Simulation summary

B2 WMo (+2% biaxial strain in the (001) plane, other dimensions held) was studied in r2SCAN meta-GGA, where its density of states within about 0.2 eV of the Fermi level equals 0.488 states/eV per atom, its mean Fermi velocity equals 6.210 10⁵ m/s, its energy relative to the unstrained cell equals 25.67 meV/atom and its mean in-plane stress, positive in tension equals 12.79 GPa.
CrMoO6 (P4/mmm) (at 5 GPa) was studied in DFT (PBEsol), where its density of states within about 0.2 eV of the Fermi level equals 0.471 states/eV per atom.
Within N12-SX, ErAgTe2 (P-42_1m, No. 113) (at 4 GPa) is found to have a magnetic moment of 0.75 μB per atom.
Mg2Hg2ZnSe5 (Imm2, No. 44) was studied in PET-MAD-S 1.6 (machine-learned potential), where its volume equals 26.9 Å³ per atom.
Within GFN1-xTB (tight binding), TaMo4Se10 (P1, No. 1) (at 3 GPa) is found to have a density of states within about 0.4 eV of the Fermi level of 0.596 states/eV per atom.
Cd2GeSe4 (Ama2, No. 40) was studied in PET-OMAD-S (machine-learned potential), where its transverse speed of sound in a polycrystal equals 1.317 km/s and its elastic Debye temperature equals 147.7 K.
Hf3Zr3GaBi2 (P-62m) (+4.5% biaxial strain in the (11-20) plane) was studied in MACE-MPA-0 (machine-learned potential), where its volume equals 23.5 Å³ per atom.
BaZrAs2 (P63/mmc) (-0.5% biaxial strain in the (10-10) plane) was studied in r2SCAN meta-GGA, where its density of states within about 0.2 eV of the Fermi level equals 0.152 states/eV per atom, its energy relative to the unstrained cell equals 0.580 meV/atom and its mean in-plane stress, positive in tension equals -0.643 GPa.
Li2ZnSiTe4 (I-4, No. 82) was studied in r2SCAN meta-GGA, where its elastic constant C13 equals 26.42 GPa, its elastic constant C33 equals 41.36 GPa, its elastic constant C44 equals 21.39 GPa, its Poisson's ratio (Hill average) equals 0.299, its longitudinal speed of sound in a polycrystal equals 3.351 km/s and its transverse speed of sound in a polycrystal equals 1.794 km/s.
C6H4ClN3 (P-1, No. 2) (at 1.5 GPa) was studied in r2SCAN+D3(BJ), where its lattice constant a equals 6.188 Å, its lattice constant b equals 6.730 Å, its lattice constant c equals 7.770 Å, its density equals 1.899 g/cm³, its mean distance to the nearest neighbour equals 1.218 Å and its shortest distance from N to its first shell of neighbours equals 1.313 Å. In experiments on C6H4ClN3 (P-1), a = 6.376, b = 7.08, c = 7.992 Å (single crystal, 100 K, single-crystal diffraction, on the paper's own axes).
Within HSE06 hybrid DFT, Al2SSe2 (Cc, No. 9) (-0.5% uniaxial strain along [001]) is found to have a calculated band gap of 3.72 eV.
RbYIn2I6 (R3, No. 146) was studied in SevenNet-l3i5 (machine-learned potential) (remark: doubtful: it relaxed to a cell whose proportions differ from the given one's by over 8%), where its elastic constant C44 equals 3.74 GPa, its Poisson's ratio (Hill average) equals 0.330, its longitudinal speed of sound in a polycrystal equals 1.464 km/s, its transverse speed of sound in a polycrystal equals 0.737 km/s and its elastic Debye temperature equals 64.51 K.